DFT results

| crystal | space group | case | method | cell volume per atom [Å³/atom] | observed |
|---|---|---|---|---|---|
| tantalum diselenide (TaSe2) | #42 | -1% biaxial strain in the (010) plane | optB88-vdW | 22.8 | unstrained TaSe2 (P63/mmc): volume 21.67 Å³/atom (diffraction) |
| MgCu2In2S5 | Cc | - | PBEsol | 21.2 | - |